Calculated properties

Q: What does DFT-r2SCAN give for a (101) slab of orthorhombic CaAu [Cmcm, No. 63]?
A: The work function is 3.0 eV.

Q: What does DFT-PBEsol give for Ti2Ni3Zn [P-3m1]?
A: The shear modulus is 52 GPa and the Young's modulus is 142 GPa.

Task: estimate the derived from r²SCAN and from diffusion Monte Carlo on cohesion (with LDA's fixed nodes) result for xenotime YPO$_{4}$ [I4$_{1}$/amd, No. 141].
Answer: cohesive energy per volume by diffusion Monte Carlo 0.546 eV/Å³

Q: What does the RPA on formation and cohesion (on r²SCAN's orbitals) give for CaVO2 [R-3m] (remark: from bcc V and O2 molecules)?
A: The formation energy by the RPA is -2.586 eV per atom.

Q: What does DFT-r2SCAN give for orthorhombic ScTi$_{2}$N$_{2}$ [Immm, No. 71]?
A: The shear modulus is 133 GPa and the Young's modulus is 321 GPa.

Q: What does r²SCAN+rVV10 give for rhombohedral MnGe$_{2}$Se$_{4}$ [R-3m, No. 166]?
A: The shear modulus is 23 GPa and the Young's modulus is 58 GPa.

Task: estimate the DFT-r2SCAN result for cubic Ir$_{3}$Sn$_{7}$ [Im-3m, No. 229].
Answer: formation energy -0.2 eV per atom

Task: estimate the the RPA on the volume (on r²SCAN's orbitals) result for monoclinic Sc$_{2}$GeTe$_{4}$ [C2/m, No. 12].
Answer: volume by the RPA 29.15 Å³ per atom

Q: What does DFT-HSE06 give for pseudocubic Si$_{3}$P$_{4}$ [P-43m, No. 215]?
A: The computed band gap is 1.0 eV.

Task: estimate the DFT-r2SCAN result for HfIrGe [Pnma] (no spin).
Answer: bulk modulus 211 GPa

Q: What does DFT-r2SCAN give for triclinic Si$_{2}$C$_{2}$H$_{3}$Cl$_{5}$ [P-1, No. 2]?
A: The computed band gap is 5.7 eV.

Q: What does DFT-r2SCAN give for RbSc2F7 [Cmmm]?
A: The shear modulus is 43 GPa and the Young's modulus is 110 GPa.

Task: estimate the DFT-HSE06 result for tetragonal NdZnAsO [P4/nmm, No. 129] (remark: 4f levels left out).
Answer: computed least direct gap 1.60 eV
In the lab, it shows an optical gap of 1.9 eV (roughly, at an unstated temperature, by optical measurement).

Q: What does DFT-r2SCAN give for Co13Ni2 [P-1]?
A: The largest atomic moment is 2.06 μB, the magnetisation is 1.88 T, the size of the spin polarisation at Fermi level is 70 % and the lead of parallel spins over the best other order is 68 meV per magnetic atom.

Task: estimate the r²SCAN+rVV10 result for rhombohedral Ba$_{2}$PBr [R-3m, No. 166].
Answer: shear modulus 18 GPa and Young's modulus 45 GPa

Task: estimate the r²SCAN+rVV10 result for tetragonal NaSrTeF [P4/nmm, No. 129].
Answer: volume 24 Å³ per atom